First-principles data

According to MACE-MPA-0 (machine-learned potential), MgZn3O4 in P-4m2, no. 115 (uniaxial strain ε = +4.5% along [110]) (remark: without LO-TO splitting) has a highest zone-center phonon of 552 cm⁻¹.

In the lab, Sb (rhombohedral beta-phase (grey arsenic type), R-3m) at ambient pressure shows a highest zone-centre phonon of 149.2 cm⁻¹ (Raman spectroscopy). According to MACE-MPA-0 (machine-learned potential), rhombohedral Sb in R-3m (at 6 GPa) (remark: doubtful; without LO-TO splitting) has a highest zone-center phonon of 56 cm⁻¹.